{"compound": "PbSnInMg", "space_group": "#99", "method": "HSE06 hybrid DFT", "remark": "doubtful", "average vF [10⁵ m/s]": 12.82}
{"compound": "BiIn", "space_group": "#187", "system": "uniaxial strain ∥ [0001]: +1%", "method": "DFT-LDA", "average vF [10⁵ m/s]": 9.303}
{"compound": "Pt₃Nb", "space_group": "#139", "system": "(001) biaxial strain, ε∥ = +2.4%, ε⊥ = 0", "method": "AM05", "average vF [10⁵ m/s]": 4.269}
{"compound": "anti-CdI2-type Ta₂C", "system": "biaxially strained by -3% in the (101̄0) plane", "method": "HSE06 hybrid DFT", "remark": "doubtful", "average vF [10⁵ m/s]": 5.363}
{"compound": "HgTe", "space_group": "P63/mmc", "system": "at 0.5 GPa", "method": "WC", "remark": "doubtful", "average vF [10⁵ m/s]": 3.495}
{"compound": "SnPdAg₂", "space_group": "#156", "method": "LAK", "remark": "doubtful", "average vF [10⁵ m/s]": 8.529}
{"compound": "PtNi₂Ti", "space_group": "#123", "system": "biaxially strained by +3% in the (001) plane", "method": "rSCAN", "average vF [10⁵ m/s]": 1.744}
{"compound": "NiAs-type ScTe", "space_group": "P63/mmc", "method": "MS0", "remark": "doubtful", "average vF [10⁵ m/s]": 3.264}
{"compound": "BiMg", "space_group": "#194", "system": "at the lattice parameters of LiBi", "method": "DFT (PBEsol)", "average vF [10⁵ m/s]": 8.627}
{"compound": "Ta3Al", "space_group": "P4/mmm", "method": "WC", "remark": "doubtful", "average vF [10⁵ m/s]": 3.481}
{"compound": "AuCu3-type Sn₃La", "method": "DFT-LDA", "average vF [10⁵ m/s]": 6.290}
{"compound": "Sc2ZrPd", "space_group": "P4/mmm", "system": "+0.5% biaxial strain in the (001) plane", "method": "DFT-LDA", "average vF [10⁵ m/s]": 2.942}
{"compound": "NiAs-type ZrTe", "method": "MS2", "remark": "doubtful", "average vF [10⁵ m/s]": 3.222}
{"compound": "BiY", "space_group": "#221", "method": "HSE06 hybrid DFT", "remark": "doubtful", "average vF [10⁵ m/s]": 4.424}
{"compound": "HfZrN2", "space_group": "P-6m2", "method": "GW (G0W0@PBE)", "remark": "doubtful", "average vF [10⁵ m/s]": 6.287}
{"compound": "AuV", "space_group": "#221", "method": "DFT-LDA", "average vF [10⁵ m/s]": 3.453, "electron spin polarization in an energy window around EF [%]": 13.72, "largest local spin magnetic moment μ_spin [μ_B]": 1.488, "E − E(P21/m) [meV/atom]": 214.4}
{"compound": "Ni₂RhW", "space_group": "#139", "system": "biaxially strained by -1% in the (100) plane", "method": "r2SCAN meta-GGA", "average vF [10⁵ m/s]": 3.440, "strain energy [meV/atom]": 2.444, "average in-plane stress (tensile positive) [GPa]": -3.227}
{"compound": "PtCu3", "space_group": "Pm-3m", "system": "+3% uniaxial strain along [110], other dimensions held", "method": "r2SCAN+SOC", "remark": "doubtful", "average vF [10⁵ m/s]": 5.275}
{"compound": "RuIr3", "space_group": "Pm-3m", "system": "on the lattice of FeIr3", "method": "HSE03", "remark": "doubtful", "average vF [10⁵ m/s]": 8.203}
{"compound": "FeNi₃", "space_group": "#139", "system": "at the lattice parameters of Ni₃Al", "method": "MS1", "average vF [10⁵ m/s]": 3.231, "electron spin polarization in an energy window around EF [%]": -59.90, "largest local spin magnetic moment μ_spin [μ_B]": 3.052, "experiment": "unstrained FeNi3 (phase not stated): ordered moment = 2.91 μB (for Fe)"}
{"compound": "BS", "space_group": "#186", "method": "r2SCAN meta-GGA", "remark": "doubtful", "average vF [10⁵ m/s]": 7.400}
{"compound": "CoAg3", "space_group": "Pm-3m", "method": "optB88-vdW", "remark": "doubtful", "average vF [10⁵ m/s]": 1.884, "electron spin polarization in an energy window around EF [%]": -77.91}
{"compound": "PtCoGeSi", "space_group": "P4mm", "system": "on the lattice of PtTiGeSi", "method": "r2SCAN meta-GGA", "average vF [10⁵ m/s]": 2.898, "largest local spin magnetic moment μ_spin [μ_B]": 1.061}
{"compound": "Nb₂C", "space_group": "#164", "method": "TPSS", "remark": "doubtful", "average vF [10⁵ m/s]": 2.792}
{"compound": "Ti3Sn", "space_group": "Pm-3m", "system": "+3.38% shear strain between [110] and [001]", "method": "HISS", "remark": "doubtful", "average vF [10⁵ m/s]": 2.775}
{"compound": "Al₂Cr", "space_group": "#191", "method": "OFR2", "remark": "doubtful", "average vF [10⁵ m/s]": 2.343}
{"compound": "zinc-blende HfN", "method": "GW (G0W0@PBE)", "remark": "doubtful", "average vF [10⁵ m/s]": 7.925}
{"compound": "Au₂AgSb", "space_group": "#47", "method": "DFT-LDA", "remark": "doubtful", "average vF [10⁵ m/s]": 10.14}
{"compound": "TiAu", "space_group": "Pm-3m", "system": "on the lattice of WAu", "method": "DFT (PBEsol)", "average vF [10⁵ m/s]": 2.786, "electron spin polarization in an energy window around EF [%]": 26.68, "largest local spin magnetic moment μ_spin [μ_B]": 0.576, "experiment": "TiAu (Pmma): ordered moment = 0.15 μB (for Ti, at 2 K, by neutron diffraction, on a polycrystal)"}
{"compound": "ZnAuNi₂", "space_group": "#139", "method": "DFT (PBEsol)", "average vF [10⁵ m/s]": 2.954}
{"compound": "TaN", "space_group": "#194", "method": "DFT (PBEsol)", "remark": "doubtful", "average vF [10⁵ m/s]": 4.310}
{"compound": "ZrPo", "space_group": "#194", "system": "+1.5% strain along the [11̄00] axis, no transverse cell relaxation", "method": "DFT-LDA", "remark": "doubtful", "average vF [10⁵ m/s]": 3.119}